Calculations on antimony sulfide (Sb<sub>2</sub>S<sub>3</sub>) (C2) with r²SCAN+rVV10 yield a formation energy of -0.3 eV/atom. Experimentally, Sb2S3 (Pnma) has a formation enthalpy of -157.7 kJ/mol (298 K).

Calculations on NaTiVO5 (C2/c) with r²SCAN yield a density of 3.38 g/cm³ and a cohesive energy of 5.89 eV/atom.

With PBE, we obtain for EuNi2Ge2 (I4/mmm) a volume of 17 Å³/atom.

Calculations on FeGeVO5 (C2/c) with r²SCAN+U yield a density of 4.51 g/cm³ and an energy above competing phases of 48 meV/atom.

With PBEsol, we obtain for beryllium chromate (BeCrO<sub>4</sub>) (I-4) a density of 2.11 g/cm³.

Calculations on Li<sub>9</sub>Fe<sub>5</sub>O<sub>14</sub> (P-1) with r²SCAN+U yield a formation energy of -1.9 eV/atom.

Calculations on Lu2CI2 (R-3m) with HSE06 yield a theoretical least direct gap of 1.76 eV.

With r²SCAN, we obtain for BaLuTa<sub>2</sub>N<sub>5</sub> (P4/mmm) a density of 9.99 g/cm³, a cohesive energy of 6.59 eV/atom and a states at Fermi level of 0.06 per eV per atom.

With r²SCAN, we obtain for FeCoSi (Pnma) a net magnetic moment of 1.0 μB/atom.

Calculations on sodium ferrite (NaFeO<sub>2</sub>) (Cc) with r²SCAN+U yield a density of 3.44 g/cm³ and an energy above competing phases of 20 meV/atom. In the lab, NaFeO2 (phase not stated) shows a density of 4.05 g/cm³.

Calculations on CoScF<sub>6</sub> (P-1) with r²SCAN+U yield a volume of 13 Å³/atom.

Calculations on PtBrCl (P21) with r²SCAN+rVV10 yield a density of 7.21 g/cm³ and a cohesive energy of 3.39 eV/atom.

Calculations on Pr<sub>2</sub>O<sub>2</sub>(O<sub>2</sub>) (C2/c) with r²SCAN yield a formation energy of -2.9 eV/atom. Experiment gives PrO2 (Fm-3m) a formation enthalpy of -962.5 kJ/mol (298 K).

Calculations on CaYMnGe<sub>2</sub> (Cmcm) (double counting: fixed, kelvin: 600) with PBEsol+DMFT at 600 K with a fixed double counting, paramagnetic yield a paramagnet's gap by DMFT of 0.0 eV, a paramagnet's largest lasting local moment along one axis by DMFT of 3.5 μB and a largest instantaneous local moment along one axis by DMFT of 3.63 μB.

With r²SCAN+U+rVV10, we obtain for Tl<sub>2</sub>V<sub>2</sub>HBr<sub>5</sub> (C2/m) a largest atomic moment of 2.52 μB, a magnetisation of 0.00 T and a lead of parallel spins over the best other order of -133 meV per magnetic atom.

Calculations on CaSn2F6 (Pnnm) with PBE yield a theoretical band gap of 4.1 eV.

Calculations on KMgCl3 (Pnma) with G0W0 from r²SCAN yield a theoretical excess of the least direct gap over the band gap by G0W0, before the exciton of 0.00 eV.

With r²SCAN+rVV10, we obtain for Br2F2Th (#63) a shear modulus of 18.3 GPa and a Young's modulus of 47.2 GPa.

With r²SCAN+D4, we obtain for Al<sub>2</sub>(CN<sub>2</sub>)<sub>3</sub> (C2/m) a net magnetic moment of 0.0 μB/atom.

With HSE06, we obtain for Ruddlesden–Popper KLaTiO<sub>4</sub> a theoretical least direct gap of 4.25 eV. Experimentally, it has a band gap of 4.09 eV (powder).

With PBE, we obtain for RhP3 (Im-3) a density of 4.97 g/cm³, a cohesive energy of 4.66 eV/atom and a states at Fermi level of 0.07 per eV per atom. As measured, it has a density of 5.05 g/cm³ (skutterudite, 298 K, X-ray density).

Calculations on lanthanum manganite (LaMnO<sub>3</sub>) (P2<sub>1</sub>/c) with r²SCAN+U yield a density of 6.60 g/cm³ and an energy above competing phases of -36 meV/atom. Experiment gives LaMnO3 (Pnma) a density of 6.84 g/cm³.

With HSE06, we obtain for copper selenophosphate (Cu<sub>3</sub>PSe<sub>4</sub>) (Pmn2<sub>1</sub>) a theoretical band gap of 1.1 eV. When it is measured, the band gap is 1.4 eV (powder, 295 K, diffuse reflectance).

Calculations on ScMgIn (P63/mmc) with PBEsol yield a volume of 22 Å³/atom.

With r²SCAN, we obtain for Ba<sub>2</sub>ZnBr<sub>4</sub>F<sub>2</sub> (Pm) a density of 4.79 g/cm³ and a cohesive energy of 3.98 eV/atom.

With r²SCAN+U, with Eu²⁺ and U = 5 eV, we obtain for EuGeF<sub>6</sub> (R-3m) a position of the lowest empty 4f level by r2SCAN+U of 14.8 eV and a position of the highest filled 4f level by r2SCAN+U of 3.8 eV.

With r²SCAN, we obtain for GaB<sub>4</sub>O<sub>6</sub>N (P6<sub>3</sub>mc) a formation energy of -2.3 eV/atom.

With r²SCAN, we obtain for ZrNiC<sub>2</sub> (P4/nmm) a theoretical band gap of 0.0 eV.

With r²SCAN+U, we obtain for Ba<sub>3</sub>Ni<sub>2</sub>Tc<sub>2</sub>O<sub>12</sub> (P-4m2) a volume of 13 Å³/atom.

Calculations on RaCa<sub>2</sub>Bi<sub>2</sub> (P-3m1) with HSE06 yield a theoretical least direct gap of 1.57 eV.

Calculations on VCoB<sub>8</sub> (P2/m) with r²SCAN yield a density of 4.39 g/cm³, an energy above competing phases of 82 meV/atom, a cohesive energy of 6.11 eV/atom and a states at Fermi level of 0.20 per eV per atom.

With r²SCAN+D4, we obtain for C<sub>2</sub>SbH<sub>7</sub> (Pmn2<sub>1</sub>) a density of 2.07 g/cm³ and an energy above competing phases of 186 meV/atom.